Within GGA-PBEsol, MgAg5P (P4/mmm) is found to have a density of states N(E) averaged over approximately E$_F$ ± 0.2 eV of 0.323 states/eV per atom.
Within GGA-PBEsol, Cs2Sn2Br3I3 (Cmmm) (-0.5% uniaxial strain along [100]) is found to have a unit cell dimension a of 11.90 Å, a lattice parameter b of 12.36 Å, a lattice constant c of 5.740 Å, a crystallographic density D$_x$ of 4.421 g/cm³, an avg. NN distance r$_{NN}$ of 3.130 Å and a minimum first-shell distance around Cs of 3.833 Å.
Si$_4$TaZr (F222) was studied in PET-OMat-S (machine-learned potential), where its bulk modulus equals 150 GPa.
Within DFT-LDA, gamma-Si3N4 (Fd-3m) is found to have an energy relative to the I-43d phase of -24.64 meV/atom.
Within r²SCAN, GaInS$_2$Te (Imm2) is found to have an atomic volume of 29.0 Å3/atom.
Within GGA-PBEsol, VFe4 (Fmmm) is found to have a crystallographic density D$_x$ of 8.174 g/cm³, an avg. NN distance r$_{NN}$ of 2.423 Å, a unit cell dimension a of 2.855 Å, a lattice parameter b of 3.948 Å, a lattice constant c of 19.78 Å and an average distance from the V site to its 8 nearest neighbors of 2.449 Å.
VNbS4 (Cmmm) (at 2 GPa) was studied in GGA-PBEsol, where its atomic volume equals 17.9 Å3/atom.
S$_2$Se$_2$TaW (P-6m2) (+1.6% uniaxial strain along [11-20]) was studied in PBE+D3(BJ), where its density of states N(E) averaged over approximately E$_F$ ± 0.2 eV equals 0.436 states/eV per atom.
MoS$_3$SeW (P3m1) (+2% biaxial strain in the (0001) plane, other dimensions held) was studied in GFN1-xTB (tight binding), where its directional harmonic mean hole mass ⟨1/m$_h$*⟩⁻¹ equals 0.676 mₑ, its ΔE vs. the undeformed cell equals 8.863 meV/atom and its mean in-plane stress σ$_∥$ (positive = tensile) equals 3.868 GPa.
Within PBEsol+SOC, GaInPSb (P3m1) (at 3 GPa) is found to have a computed bandgap of 0.00 eV.
Within PET-MAD-S 1.6 (machine-learned potential), Bi4SeTe5 (Cm) (remark: doubtful: it includes the strain energy of another functional's geometry) is found to have a heat of formation of -0.20 eV atom⁻¹.
Within GGA-PBE, Mg14CuCoO16 (P4/mmm) (-4.5% biaxial strain in the (001) plane, other dimensions held) is found to have a maximum site-projected spin moment of 0.472 Bohr magnetons.
Within PET-OMat-S (machine-learned potential), AlGa$_3$P$_4$ (Amm2) (-0.75% biaxial strain in the (001) plane) is found to have an atomic volume of 20.7 Å3/atom.
Within GGA-PBEsol, BrCl$_5$Cs$_2$Pb$_2$ (I4/mmm) is found to have an atomic volume of 36.2 Å3/atom.
Cd$_5$S$_5$SeZn (P3m1) was studied in HSE06@PBE, where its computed bandgap equals 1.54 eV.
Within GGA-PBE, a sheet of MnBr2 (on the lattice of MnCl2) is found to have a conduction band minimum below the vacuum level of 4.49 eV.
In3GaSe3S (P3m1) (+3% biaxial strain in the (0001) plane) was studied in r²SCAN+rVV10, where its atomic volume equals 28.4 Å3/atom.
Within GGA-PBEsol, a sheet of PbSe (-1% uniaxial strain in its plane, at right angles to a shortest lattice vector) is found to have a wavenumber of the lowest-lying optical phonon at the Brillouin zone centre (negative if imaginary) of 36.21 cm^-1.
Within PBE+D3(BJ), CaCl$_2$H$_2$K$_2$ (P4/mmm) is found to have a heat of formation of -1.34 eV atom⁻¹.
Within r²SCAN+rVV10, C$_2$Ge$_3$ (Imm2) (at 16 GPa) is found to have a density of states N(E) averaged over approximately E$_F$ ± 0.2 eV of 0.117 states/eV per atom.
Within GGA-PBE, In8SeSTe6 (Cmm2) is found to have an atomic volume of 32.6 Å3/atom.
Within r²SCAN, TaMoS4 (P-6m2) (+3% biaxial strain in the (0001) plane) is found to have a density of states N(E) averaged over approximately E$_F$ ± 0.2 eV of 0.400 states/eV per atom.
1T-titanium diselenide was studied in MS2, where its density of states N(E) averaged over approximately E$_F$ ± 0.2 eV equals 0.248 states/eV per atom and its average Fermi velocity equals 3.964 10⁵ m/s.
Within GGA-PBE, BeCd$_2$MgTe$_4$ (Cm) is found to have an average distance from the Be site to its 4 nearest neighbors of 2.539 Å.
MnO$_4$Os (Cmmm) was studied in GGA-PBEsol, where its atomic volume equals 9.8 Å3/atom.
AlAs$_3$In$_5$P$_3$ (P3m1) (+3.6% shear strain between [11-20] and [1-100]) was studied in HSE06@PBE, where its computed minimum direct band gap equals 0.900 eV.
Ge$_2$SSe (P2$_1$/m) (-1.6% uniaxial strain along [100]) was studied in GW (G0W0 from PBE), where its computed minimum direct band gap equals 1.391 eV. Measurements on unstrained Ge2SSe (alloy, Pnma) find a smallest direct gap of 1.38 eV (polarised absorption and photoreflectance).
Within GGA-PBEsol, Na$_2$TiCl$_6$ (sodium hexachlorotitanate) (Fm-3m) is found to have a wavenumber of the lowest-lying optical phonon at the Brillouin zone centre (negative if imaginary) of -78.29 cm^-1, an average electronic part of the relative permittivity of 3.858, a zero-frequency electronic refractive index (directional average) of 1.964 and a birefringence (n$_e$ − n$_o$) of 0.000.
AlAsGaSb (Pmm2) was studied in PET-MAD-S 1.6 (machine-learned potential), where its atomic volume equals 25.9 Å3/atom.
Within GGA-PBEsol, AgCdO$_4$P (Cmcm) (-0.5% biaxial strain in the (001) plane) is found to have a unit cell dimension a of 5.540 Å, a lattice parameter b of 8.998 Å, a lattice constant c of 6.912 Å, a crystallographic density D$_x$ of 6.077 g/cm³, an avg. NN distance r$_{NN}$ of 1.757 Å and a minimum first-shell distance around P of 1.540 Å.
WP (tungsten phosphide) (P6$_3$/mmc) (at 2.5 GPa, started as wurtzite) was studied in LDA (VWN) (remark: doubtful: it includes the strain energy of another functional's geometry), where its enthalpy relative to the WC-type phase equals 809.9 meV/atom.
Hf$_2$S$_7$SeSn$_2$ (P1) (+1.5% biaxial strain in the (001) plane, other dimensions held) was studied in GGA-PBEsol, where its avg. NN distance r$_{NN}$ equals 2.564 Å, its minimum first-shell distance around S equals 2.516 Å and its first-shell S bond distance (max.) equals 2.903 Å.